Q: What does PBE give for Cd<sub>2</sub>Sc<sub>2</sub>AlGaO<sub>8</sub> (Pm)?
A: The calculated minimum direct energy gap is 2.086 eV.

In the lab, unstrained LaCo5 (P6/mmm) shows an ordered moment of 1.6 μB (for Co, 293 K, time-of-flight neutron powder diffraction).
Task: estimate the vdW-DF2 result for CaCu5-type LaCo<sub>5</sub> (biaxially strained by -2% in the (0001) plane).
Answer: density of electronic states g(E) within roughly 0.2 eV on either side of the Fermi level 1.563 states/eV per atom, spin polarization near the Fermi level -81.05 % and maximum site-projected spin moment 1.426 Bohr magnetons

Task: estimate the SevenNet-0 (machine-learned potential) result for TaWMo2 (Fm-3m).
Answer: bulk modulus B<sub>0</sub> 253 GPa

Task: estimate the HSE06 result for Hg<sub>7</sub>S<sub>6</sub>Se (Imm2).
Answer: calculated energy band gap 0.24 eV